W₃MoS₈ (space group P6̄m2, #187), -4.5% equibiaxial strain in (0001), other strain components zero | DFT (LDA) | strain energy 77.01 meV per atom | mean in-plane stress σ∥ (positive = tensile) -17.88 GPa
PdPt (space group Fd-3m) | DFT (LDA) | mass density 17.28 g cm⁻³ | mean nearest-neighbour (NN) spacing 2.736 Å | length of lattice vector a 7.740 Å
WMo2 (space group Fmmm), +2% uniaxial strain along [010] | DFT-PBE | volume per atom 16.1 Å^3/atom
GaSe, sheet, +1.5% uniaxial strain in its plane, at right angles to a shortest lattice vector | HSE06@PBE | computed lowest direct bandgap 2.525 eV
CO₂ (space group R32, #155) | PET-OMAD-S (machine-learned potential) | volume per atom 9.2 Å^3/atom [observed: CO2 (Pa-3): volume = 14.82 Å³/atom (150 K, diffraction)]
InYAl₂N₄ (space group Pmm2, #25) | DFT-PBE | frequency of the lowest Γ-point optical mode (negative values denote imaginary frequencies) -332.9 cm^-1
NbWSe2Te2 (space group P-6m2) | SCAN | DOS near EF (about ±0.2 eV) 0.589 states/eV per atom
TiMo₂ReS₈ (space group P6̄m2, #187) | rev-vdW-DF2 | mass density 5.232 g cm⁻³ | mean nearest-neighbour (NN) spacing 2.412 Å | length of lattice vector a 3.218 Å | lattice constant c 24.16 Å | average distance from the S site to its 3 nearest neighbors 2.412 Å
rock-salt LiCl, under 1.5 GPa pressure | RPBE (remark: doubtful) | harmonic mean of the directional hole effective masses 1.153 m_e
YScTa2O8 (space group P2), +1.6% biaxial strain in the (001) plane, other dimensions held | DFT-PBE (remark: doubtful) | harmonic mean of the directional hole effective masses 2.443 m_e
Pb₂ZrTiO₆ (space group Pmm2, #25) | DFT-PBE | volume per atom 14.3 Å^3/atom
TaNbO₅ (space group C2/m, #12), uniaxial strain ε = +1% along [010] | DFT-PBE | largest Nb–ligand distance in the first coordination shell 2.236 Å | avg. transverse strain εT -0.071 %
TiPt₂NiSi₄ (space group Pm, #6), (010) in-plane biaxial strain of +2% | PET-OMat-S (machine-learned potential) | volume per atom 14.8 Å^3/atom
Tb₃MnNi₃ (space group P2₁/m, #11) | DFT-PBE | volume per atom 19.1 Å^3/atom
ZrW (space group Cmmm) | EAM (force field) | arithmetic mean of the Voigt and Reuss shear moduli 53.90 GPa | aggregate Young's modulus Y (VRH) 146.3 GPa | ν_VRH 0.357 | polycrystalline longitudinal sound velocity 4.440 km s⁻¹ | aggregate shear-wave velocity VS 2.092 km s⁻¹ | Debye temperature (elastic) 264.8 K
LiHgSi12 (space group P6/mmm) | DFT-PBE | DOS near EF (about ±0.4 eV) 0.247 states/eV per atom
HfTiS₄ (space group P3̄m1, #164) | PET-OMat-S+D3(BJ) (machine-learned potential) | frequency of the lowest Γ-point optical mode (negative values denote imaginary frequencies) 29.29 cm^-1
Ag₂MgHgAs₂S₆ (space group P1, #1), uniaxial strain ε = -1.5% along [100] | PET-MAD-S 1.6 (machine-learned potential) | volume per atom 22.4 Å^3/atom
Li₂O (space group Pn3̄m, #224) | DFT-PBE | volume per atom 12.1 Å^3/atom [observed: Li2O (Fm-3m): volume = 8.23 Å³/atom (diffraction)]
WRe2S6, sheet | DFT-PBE | ionization potential 4.67 eV
Hf2CAs (space group R-3m) | DFT-r2SCAN | DOS near EF (about ±0.2 eV) 0.314 states/eV per atom | average band velocity magnitude at EF 6.671 10⁵ m/s
Mo₂SeTe₃ (space group P6̄m2, #187), (0001) in-plane biaxial strain of -0.5% | PBE0@PBE | computed lowest direct bandgap 1.700 eV
Li3Ni3AgO8 (space group R-3m), at 15 GPa | DFT-PBEsol | length of lattice vector a 5.704 Å | lattice constant c 13.17 Å | mass density 5.808 g cm⁻³ | mean nearest-neighbour (NN) spacing 1.912 Å | shortest Ag nearest-neighbour distance 2.072 Å | largest Ag–ligand distance in the first coordination shell 2.072 Å
Ca₂NF (space group P3̄m1, #164) | DFT-PBE | volume per atom 16.1 Å^3/atom
1T-PtSe₂ (space group P3̄m1, #164) | DFT (LDA) (remark: doubtful) | average band velocity magnitude at EF 4.925 10⁵ m/s
rhombohedral Sb | PET-OMAD-S (machine-learned potential) | volume per atom 29.8 Å^3/atom [observed: volume = 30.21 Å³/atom (299 K, diffraction)]
Pb₂BiNbO₆ (space group P4/mmm, #123), constrained to the Ba₂BiNbO₆ lattice | DFT-PBE | mean nearest-neighbour (NN) spacing 2.272 Å | average distance from the Pb site to its 12 nearest neighbors 3.061 Å
Ta₂Nb₄C₃ (space group C2/m, #12), C2/m site ordering, fraction of unlike pairs = 44% | DFT (LDA) | volume per atom 13.5 Å^3/atom
GeSi₅N₈ (space group Pm, #6), uniaxial strain ε = +1% along [010] | GFN1-xTB (tight binding) | volume per atom 11.6 Å^3/atom
SnSi7 (space group P-4m2), on the lattice of GeSi7 | DFT-PBEsol (remark: doubtful: the k-mesh, or the interpolation on it, may be too coarse) | aggregate shear-wave velocity VS 3.789 km s⁻¹ | Debye temperature (elastic) 459.7 K
W₄Pt₃ (space group I4mm, #107) | EAM (force field) (remark: doubtful: it relaxed to a cell whose proportions differ from the given one's by over 8%) | volume per atom 16.5 Å^3/atom
GaAlNP (space group Cm) | MACE-MPA-0 (machine-learned potential) | Debye temperature (elastic) 468.0 K